Simulation summary

Within r2SCAN+U, LaBi3Ni4O12 (P1) is found to have a bulk elastic modulus of 136 GPa.

GaTi4N3 (P63/mmc) was studied in a learned potential, quasi-harmonic to first order, on a structure that the potential relaxed and DFT didn't, where its axial thermal expansivity (1/c)(dc/dT) at 300 K from an ML potential equals 7.1 ppm/°C.

KLa2NbO6 (P2_1/c) was studied in HSE06, where its calculated smallest valence-to-conduction band separation at the same k-point equals 5.27 eV, its calculated band gap with SOC equals 5.25 eV, its mass density equals 5.32 g/cc and its E_hull (compound itself excluded from the hull) equals 84 meV/atom.

Within r2SCAN+rVV10, CaZn2As2 (P-3m1) is found to have a G of 42 GPa and a Young's modulus E of 104 GPa.

Cu2BeSnTe4 (I-4) was studied in HSE06+D3, where its calculated smallest valence-to-conduction band separation at the same k-point equals 1.20 eV, its mass density equals 6.17 g/cc and its E_hull (compound itself excluded from the hull) equals -1 meV/atom.

Within r2SCAN+rVV10, Na2Ge(OH)6 (P-3) is found to have a bulk elastic modulus of 36 GPa.

Mg3CdTe4 (P-43m) was studied in HSEsol, where its calculated smallest valence-to-conduction band separation at the same k-point equals 2.69 eV, its calculated band gap with SOC equals 2.40 eV, its mass density equals 4.34 g/cc and its E_hull (compound itself excluded from the hull) equals 2 meV/atom. When Mg3CdTe4 (alloy, F-43m) is measured, the band gap is 2.8 eV (film).

Ca2InN (Cmcm) was studied in phonons alone in r2SCAN, at 300 K, where its r2SCAN electron mean free path at 300 K, including any spin-orbit correction equals 3.8 nm and its phonon contribution to the electrical resistivity at 300 K at the r2SCAN level, with any spin-orbit coupling (SOC) correction included equals 103.06 uOhm cm.

Within r2SCAN, CeAuCd (P-62m) is found to have an atomic volume of 24.6 A^3/atom. As measured, CeAuCd (P-62m) has a volume of 24.18 Å³/atom (diffraction).

Within r2SCAN+rVV10, Mg4Te3Se (P-4m2) is found to have an atomic volume of 31.4 A^3/atom.

Within r2SCAN, Sr3MoO6 (P2_1/c) is found to have a m_e* of 1.18 m_e.

Ti2Ni3Cu3 (R32) was studied in r2SCAN, where its minimum over directions of the phonon-limited resistivity ρ at 300 K (r2SCAN, with SOC correction if any) equals 27.44 uOhm cm.

Within r2SCAN, Cu2GeTe2S (Cmc21) is found to have a mass density of 5.67 g/cc, an E_hull (compound itself excluded from the hull) of 71 meV/atom and a cohesive energy of the solid of 3.35 eV per atom.

Within r2SCAN+rVV10, Ba2SnTe3 (C2/c) is found to have a ΔE_f of -1.45 eV per atom.

Within r2SCAN+U+rVV10, CsTlMnCl4 (P2_1/m) is found to have a largest site-resolved magnetic moment of 4.28 μ_B, a magnetization of 0.00 T and a lowest energy among non-FM spin configurations, referenced to FM of -1 meV per magnetic atom.

Within r2SCAN, NaZnGa (Imm2) is found to have a total magnetic moment per atom of 0.00 μB per atom.

Rb5ErO4 (Pmmn) was studied in full matrix elements in PBEsol, on HSE06's bands, where its electron mobility μ_e (full matrix elements) equals 33 cm²/Vs.

The (102) surface of RhPd3Bi8 (P2/m) was studied in r2SCAN+rVV10, where its specific surface energy equals 0.86 J m-2.

chalcopyrite BeSiAs2 was studied in HSEsol, where its ΔE_f equals -0.31 eV per atom.

Sc3Se2S2 (C2/m) was studied in isotropic Eliashberg theory in PBEsol, where its superconducting critical temperature T_c from the isotropic Eliashberg equations equals 0.0 K.

KNdPdO3 (C2/m) was studied in HSE06, where its mass density equals 5.97 g/cc and its E_hull (compound itself excluded from the hull) equals -27 meV/atom.

Within r2SCAN, LaCu3Al2 (Cmmm) is found to have an atomic volume of 16.9 A^3/atom.

Within a learned potential, quasi-harmonic to first order, on a structure that the potential relaxed and DFT didn't, NbO (Pm-3m) is found to have a direction-averaged linear CTE at 300 K (MLIP) of 4.8 ppm/°C, a mean linear thermal expansion coefficient from 300 to 1000 K predicted by a machine-learning potential of 5.8 ppm/°C, an average Grüneisen parameter at 300 K from a machine-learning potential of 1.42, a MLIP-predicted isochoric thermal pressure coefficient at 300 K of 3.75 MPa/K, an a-axis CTE at 300 K (MLIP) of 4.8 ppm/°C and a coefficient of thermal expansion in the b direction at 300 K calculated with a machine learning interatomic potential of 4.8 ppm/°C. In experiments on it, the linear thermal expansion coefficient is 4.8 10⁻⁶/K (295 to 1123 K, quoted in a table).

Within AMSET (on HSE06's bands), NaSrLaBr6 (P3) (wavelength: 193, thickness: 1000, diameter: 30, bias: 2, gap: HSE06, bands: hse06) is found to have a μ_e in the photodiode of 1.3 cm²/Vs and a μ_p in the photodiode of 1.7 cm²/Vs.

MoAs14O24 (P1) was studied in a calculation of effective masses (r2SCAN on HSE06's structure, without spin-orbit coupling), where its smallest energy separation to the next band among states near the valence band maximum equals 0.00 eV, its smallest principal effective mass of holes equals 26.84 m_e, its magnitude of the exchange splitting of the valence band edge equals 0.00 eV and its VB1–VB2 splitting at the VBM equals 0.05 eV.

Within r2SCAN+rVV10, AgCd2GaTe4 (I-42m) is found to have a G of 15 GPa and a Young's modulus E of 41 GPa.

BaMg2(AsO4)2 (R-3) was studied in r2SCAN, where its bulk elastic modulus equals 65 GPa.

β-SrCN2 (R-3m) was studied in HSE06, where its atomic volume equals 17.2 A^3/atom. Experiment gives it a volume of 17.12 Å³/atom (293 K, diffraction).

Within r2SCAN, Co3Al2Si (P4/mmm) is found to have a G of 115 GPa and a Young's modulus E of 290 GPa.

Within HSE06, HgCd2O3 (R-3m) is found to have an atomic volume of 15.2 A^3/atom.

Within r2SCAN's bands fitted to HSE06's (with spin-orbit coupling), stannite Cu2ZnSiTe4 is found to have a bandgap of the input band structure (HSE06 with SOC) of 0.92 eV.

Within Boltzmann equation in r2SCAN, with Ag's mass set to 300, AgMg2InS4 (Pmn2_1) (temperature: 300, mass of: Ag, mass: 300.0) is found to have a r2SCAN Boltzmann-transport lattice thermal conductivity κ_lat at 300 K, averaged over x, y and z, with the mass of one element artificially changed of 2.16 W/(m K), a r2SCAN Boltzmann-transport lattice thermal conductivity κ_l along the best-conducting direction at 300 K after mass substitution on one element of 2.78 W/(m K), a r2SCAN BTE phonon thermal conductivity κ_ph in the direction of poorest heat conduction at 300 K, with one element assigned a different mass of 1.68 W/(m K), a lattice thermal conductivity anisotropy κ_max/κ_min at 300 K with one element's mass changed (BTE, r2SCAN) of 1.65, an isotopically pure average lattice thermal conductivity at 300 K (r2SCAN, BTE, one element's mass changed) of 2.19 W/(m K) and an average phonon linewidth-to-frequency ratio at 300 K from the r2SCAN Boltzmann transport equation with the mass of one element modified of 2.26 %.